Calculations on the point defect Cᵢ[0] in Au₅Ag in P4/mmm, #123 (periodic cell with 24 atoms) with vdW-DF-cx yield a mean density of states in a window of roughly ±0.4 eV centred on E_F of 0.311 states/eV per atom.

Calculations on Ba₃Pd₃GaSi₂Ge₆ in Fmm2, #42 with BEEF-vdW yield a mean density of states in a window of roughly ±0.4 eV centred on E_F of 0.378 states/eV per atom.

Experiment gives Mg2GeO4 (spinel, Fd-3m) an optical gap of 5.1 eV (film, spectroscopic ellipsometry). Calculations on the point defect Fe_Mg in Mg₂GeO₄ in Fd3̄m, #227 (sublattice concentration 1/16) with HSE06 yield a calculated largest gap near E_F of 2.678 eV, a calculated ε(lowest unoccupied) − ε(highest occupied) of 2.678 eV, a net magnetic moment of the simulation cell (spin only) of 4 μ_B and a largest local spin magnetic moment μ_spin of 3.589 μ_B.

With r2SCAN, we obtain for the point defect V_Rb[0] in CsRbCd₂P₂ in P3̄m1, #164 (periodic cell with 24 atoms) an average displacement of first-nearest-neighbor atoms away from the defect site of -0.001 Å and a max. displacement of host atoms of 0.101 Å.

With PBEsol, we obtain for the point defect Al_Ge in TiGeO₄ in Cmmm, #65 (sublattice concentration 1/4) a calculated largest gap near E_F of 1.455 eV and a calculated ε(lowest unoccupied) − ε(highest occupied) of 0.000 eV.

With PET-MAD-S 1.6 (machine-learned potential), we obtain for a (0 0 1)-oriented Hf₅Ru₆Sn surface in Immm, #71 (film 6.8 angstroms in thickness) a surface energy per unit area of 2.86 J m⁻².

With HSE06, we obtain for a (1 0 0)-oriented Y₂GaSi₂ surface in Immm, #71 (film 8.0 angstroms in thickness) a work function Φ of 3.58 eV.

Experiment gives ScNiGa2 (Cmcm) a volume of 15.59 Å³/atom (diffraction). Calculations on ScNiGa₂ in Cmcm, #63 with PBEsol yield an average volume per atom of 15.0 Å3/atom.

With PBEsol, we obtain for the (001) surface of Zr3Ti2N5 in I4/mmm (11.1 Å film) a work function Φ of 2.18 eV.

With PBEsol, we obtain for CsBeCl3 in C2/m (remark: without LO-TO splitting) a highest optical phonon frequency at Γ of 624 cm-1.

Calculations on the point defect Cl_O (5-fold site) in Sr₂MgTeO₆ in C2/m, #12 (sublattice concentration 1/24) with PBEsol yield a net magnetic moment of the simulation cell (spin only) of 0.926 μ_B and a largest local spin magnetic moment μ_spin of 0.132 μ_B.

Calculations on a (001) film of Pt2Cu (about 11 Å thick) with LDA yield a work function Φ of 6.08 eV.

Calculations on Nb₅CrMn₄ in P4/mmm, #123 with PET-OMat-S (machine-learned potential) yield a Hill shear modulus of 80.58 GPa, a Hill-averaged Young's modulus of 213.7 GPa, a C11 of 371.6 GPa, a C12 of 122.5 GPa, a C13 of 121.3 GPa and a C33 of 369.9 GPa.

With r2SCAN+D3(BJ)-ATM+SOC, we obtain for a (1 1 0)-oriented WPd₄Au surface in Pmmm, #47 (film 4.5 angstroms in thickness) (remark: doubtful: the average over energy may be far from the value at the Fermi level itself, and can even change the other way) a mean density of states in a window of roughly ±0.2 eV centred on E_F of 0.587 states/eV per atom.

With optB88-vdW, we obtain for V₃Ir₅ in Amm2, #38 (remark: doubtful: it includes the strain energy of another functional's geometry) an E_form of -0.49 eV/atom.

With r2SCAN, we obtain for Cd₂Nb₂O₇ in C2/m, #12 an E_form of -2.37 eV/atom.